ErNaTe2 (R-3m) / HSE / calculated band gap 0.00 eV
CdPb2S3 (I4/mmm), +1.5% biaxial strain in the (110) plane / HSE / calculated band gap 0.94 eV
AsGaIn4P4 (R3m) / GGA-PBEsol / formation energy -0.22 eV/atom
C2HfN2Ti3 (Pmmm), -1% biaxial strain in the (001) plane / GGA-PBEsol / calculated band gap 0.00 eV
Cr2Te3 (R-3) / MS-B86bl / magnetic moment 1.21 μB/atom [measured: Cr2Te3 (P-31c): net moment = 0.8 μB/atom (from magnetisation measurements)]
MoSe4Sn (Cm) / r²SCAN / density of states within about 0.2 eV of the Fermi level 0.410 states/eV per atom
Co2Pt2Rh3 (C2/m) / PET-OMat-S (machine-learned potential) / bulk modulus 160 GPa
Hg2MgS3 (P-3m1), on the lattice of MgHg2Se3 / r²SCAN (remark: doubtful: the average over energy may be far from the value at the Fermi level itself, and can even change the other way) / density of states within about 0.2 eV of the Fermi level 0.348 states/eV per atom
Al2Ru (Fddd), -2% biaxial strain in the (001) plane / AM05 / calculated band gap 0.00 eV [measured: unstrained Al2Ru (Fddd): band gap = 0.3 eV (polycrystal, 95% dense, Arrhenius fit of resistivity above 500 K)]
AlRh2Ti (Fm-3m) / GGA-PBEsol / calculated band gap 0.00 eV
ordered ZrGa0.75Al0.25 (Pmm2) / HSE / density of states within about 0.2 eV of the Fermi level 0.485 states/eV per atom / shear modulus (Hill average) 74.01 GPa / Young's modulus (Hill average) 184.1 GPa / Poisson's ratio (Hill average) 0.244 / longitudinal speed of sound in a polycrystal 5.829 km/s / transverse speed of sound in a polycrystal 3.392 km/s
AgBaGa6 (P4/mmm) / GGA-PBEsol / lowest optical phonon at the zone centre (negative if imaginary) 25.92 cm⁻¹
Pd3PtCu4 (P4/mmm), P4/mmm order with 33% unlike pairs / EAM (force field) / volume 13.4 Å³/atom
Na2SiSrTe4 (I222) / WC / formation energy -0.82 eV/atom
MnCo2Pb (Fm-3m), -1.5% uniaxial strain along [001] / PBEsol+SOC / magnetic moment 1.27 μB/atom
Cu4HfZn (F-43m), -1.5% uniaxial strain along [110] / r²SCAN / density 10.38 g/cm³ / mean distance to the nearest neighbour 2.530 Å / shortest distance from Hf to its first shell of neighbours 2.814 Å / longest distance from Hf to its first shell of neighbours 2.967 Å / mean transverse strain 0.436 %